First-principles data

Compound; Space group; System; observed; Functional; Result
Ge5Si; Imm2; under biaxial strain of +1.5% in the (001) plane, other dimensions fixed; -; PBEsol; wavenumber of the lowest-lying optical phonon at the Brillouin zone centre (negative if imaginary) 77.88 cm^-1
CO2 (carbon dioxide); P6222; at 3 GPa; CO2 (Pa-3) at ambient pressure: volume 14.82 Å³/atom (150 K, diffraction); r2SCAN; V/N 7.9 Å^3/atom
BaNi2Ge2; I4/mmm; -; -; PBE; density of states within about 0.2 eV of the Fermi energy 0.629 states/eV per atom
Y3Ga8; Immm; -; -; r2SCAN; density of states within about 0.4 eV of the Fermi energy 0.268 states/eV per atom
NbWTi2O8; Immm; -; -; PBE; V/N 11.2 Å^3/atom
Co13Ga6Al7; R-3; -; -; PBE; V/N 12.2 Å^3/atom
PbSnSTe; Pmm2; biaxially strained by +1.5% in the (001) plane; -; PBE; V/N 32.5 Å^3/atom
Ta2NbP3; Amm2; -; -; PBEsol; density of states within about 0.2 eV of the Fermi energy 0.165 states/eV per atom